formula	space group	case	theory	remark	result	experiment
CuPt-ordered Ga0.5In0.5As	R3m	-	PBEsol	-	theoretical ε(lowest unoccupied) − ε(highest occupied) 0.000 eV	-
half-Heusler GdPtBi	-	-	PBE	-	a 6.789 Å	a = 6.68 Å (single crystal, X-ray diffraction)
diamond-cubic Ge	Fd-3m	-	PBE	-	K_0 60 GPa	bulk modulus = 77 GPa (experimental reference value)
FeCo3	-	(001) film, about 8 Å thick ({111} on the underlying cubic axes), with Al for the outermost Fe	vdW-DF-cx	-	vacuum work function 4.59 eV	-
O2 Si1	Cc	-	LDA	-	theoretical band gap E_g 5.38 eV	O2 Si1 (phase not stated): band gap = 9.0 eV (300 K)
ScAlN2	P3m1	(11-20) surface, 8.3 Å film	PBE	-	electron affinity 1.78 eV	-
Hf1 O6 Pb2 Zr1	R3m	neutral V_{Pb} (site 1 of 2), 30-atom supercell	PBEsol	doubtful: the moment doesn't fit the electron count, so bands are partly filled on this k-mesh	total magnetic moment per cell 1.727 μ_B; highest spin moment of any atom 0.231 μ_B	-
Al4 Pt1 Zn1	-	(100) surface slab, t ≈ 9 Å, outermost Al atoms replaced with Tl	LDA	-	near-Fermi-level density of states (DOS, window half-width ≈ 0.2 eV) 0.458 states/eV per atom	-